Simulation summary

Al1 In2 P2 Sb1 [No. 44], neutral indium vacancy (next to 4 P), cell size N_atoms = 30
functional: DFT (PBEsol)
mean outward shift of the defect site's first shell of neighbours: -0.270 Å
largest shift of a host atom: 0.351 Å

Nb2O5 [Pmmn]
functional: PET-OMat-S (machine-learned potential)
volume: 15 Å³/atom
lab value: Nb2O5 (C2/c): volume = 11.91 Å³/atom (diffraction)

Al3 As1 Bi1 Sb1(11-20) [No. 156], 6.4 Å slab
functional: DFT-LDA
electron affinity: 5.0 eV

defect chalcopyrite zinc indium selenide
functional: DFT (PBE)
shear modulus (Hill average): 16.89 GPa
Young's modulus (Hill average): 42.37 GPa
elastic constant C11: 41.78 GPa
elastic constant C12: 23.24 GPa
elastic constant C13: 21.18 GPa
elastic constant C33: 44.25 GPa

Ga1 In1 O3 [No. 8], neutral indium vacancy (4-fold site), cell size N_atoms = 30
functional: DFT (PBE)
net spin moment of the cell: 3 μB
largest spin moment on one atom: 0.870 μB

Ge1 Hf4 O16 Si2 Sn1 [No. 115], neutral oxygen vacancy (site 1 of 4), cell size N_atoms = 24
functional: DFT (PBE)
mean outward shift of the defect site's first shell of neighbours: -0.241 Å
largest shift of a host atom: 0.248 Å

Co4 Nb4 Pb3 Sn1 [No. 215]
functional: PW91
remark: doubtful: it includes the strain energy of another functional's geometry
energy of formation: -0.1 eV/atom

purple gold (AuAl2)
functional: r2SCAN meta-GGA
lattice constant a: 6.006 Å
density: 7.693 g/cm³
mean distance to the nearest neighbour: 2.601 Å
mean distance from Al to its 4 nearest neighbours: 2.601 Å
lab value: a = 5.99 Å (C1 (fluorite or antifluorite type)), density = 7.5 g/cm³ (C1)